{"compound": "Na2PdH4", "space_group": "P4/mmm", "method": "r2SCAN", "optical dielectric constant calculated with r2SCAN": 4.95}
{"compound": "FeAgBa2O5", "space_group": "P4/mmm", "method": "r2SCAN", "site magnetic moment (max.) [μ_B]": 3.22, "volume magnetization μ_0M [T]": 0.00, "abs(P(E_F)) [%]": 0.0, "energy change from FM to the most stable non-FM ordering [meV per magnetic atom]": -38.6}
{"compound": "Cs2HgFeC6N6", "space_group": "Fm-3m", "method": "r2SCAN+rVV10", "average volume per atom [Å³/atom]": 19}
{"compound": "SnBaNa2Te4", "space_group": "I-42m", "method": "r2SCAN", "net magnetic moment μ [μB per atom]": 0.0}
{"compound": "Ni3CaB2", "space_group": "P6422", "method": "r2SCAN", "computed band gap [eV]": 0.0}
{"compound": "CaPt(CN)2", "space_group": "Imma", "method": "r2SCAN", "average volume per atom [Å³/atom]": 17}
{"compound": "Mn2OF3", "space_group": "P-1", "method": "r2SCAN+U", "average volume per atom [Å³/atom]": 11}
{"compound": "PtSiS", "space_group": "Pca21", "method": "r2SCAN", "average volume per atom [Å³/atom]": 16}
{"compound": "CdBi2Se4", "space_group": "R-3m", "method": "HSE06", "computed band gap [eV]": 1.0}
{"compound": "Al3Y5", "space_group": "P63/mcm", "method": "PBE", "theoretical density [g/cm³]": 3.98, "energy above the convex hull of competing phases [meV atom⁻¹]": 47, "cohesion energy [eV atom⁻¹]": 4.21, "total DOS at the Fermi energy [per eV per atom]": 1.54}
{"compound": "CuNiC4N4", "space_group": "Cmmm", "method": "r2SCAN", "theoretical density [g/cm³]": 2.20, "energy above the convex hull of competing phases [meV atom⁻¹]": 399, "cohesion energy [eV atom⁻¹]": 5.43}
{"compound": "MgO2H2", "space_group": "Fdd2", "system": "compare: structure", "method": "PBE against the same structure", "PBE energy relative to the lower-energy structure reported in the trial [meV atom⁻¹]": 46}
{"compound": "MgOs2Si2", "space_group": "I4/mmm", "method": "PBE", "ΔH_f [eV atom⁻¹]": -0.3}
{"compound": "HfMnN2", "space_group": "P2/c", "method": "r2SCAN", "net magnetic moment μ [μB per atom]": 0.0}
{"compound": "BaCO3", "space_group": "P41212", "method": "G0W0@r2SCAN, before the exciton", "computed G0W0 band gap without excitonic effects [eV]": 8.03}
{"compound": "NaAlC2O6", "space_group": "R-3", "method": "r2SCAN", "theoretical density [g/cm³]": 2.91, "energy above the convex hull of competing phases [meV atom⁻¹]": -83, "cohesion energy [eV atom⁻¹]": 5.78}
{"compound": "MAX-phase AlTi2N", "method": "r2SCAN", "B_0 [GPa]": 168, "experiment": "bulk modulus 169 GPa (powder, synchrotron X-ray diffraction in a diamond anvil cell to about 50 GPa)"}
{"compound": "AcCl3", "space_group": "P63/m", "method": "r2SCAN", "average volume per atom [Å³/atom]": 29, "experiment": "volume 28.74 Å³/atom (diffraction)"}
{"compound": "RbSi3As3", "space_group": "P2/m", "method": "r2SCAN", "G-modulus [GPa]": 19, "Young's modulus E [GPa]": 48}
{"compound": "RhNaP", "space_group": "P4/nmm", "method": "r2SCAN+rVV10", "computed band gap [eV]": 0.0}
{"compound": "Sc2CI2", "space_group": "R-3m", "system": "start: r²SCAN", "method": "G0W0@r2SCAN", "smallest direct energy gap from single-shot GW with r²SCAN orbitals and eigenvalues [eV]": 2.09, "r2SCAN-based G0W0 direct–fundamental gap difference [eV]": 0.81}
{"compound": "EuHI", "space_group": "P4/nmm", "method": "r2SCAN+rVV10", "theoretical density [g/cm³]": 6.30, "energy above the convex hull of competing phases [meV atom⁻¹]": -39, "cohesion energy [eV atom⁻¹]": 3.41}
{"compound": "BaTiSe3", "space_group": "Cmc21", "method": "r2SCAN", "ΔH_f [eV atom⁻¹]": -1.8}
{"compound": "CsBaBiSnTe5", "space_group": "Cmc21", "method": "r2SCAN+rVV10", "B_0 [GPa]": 22}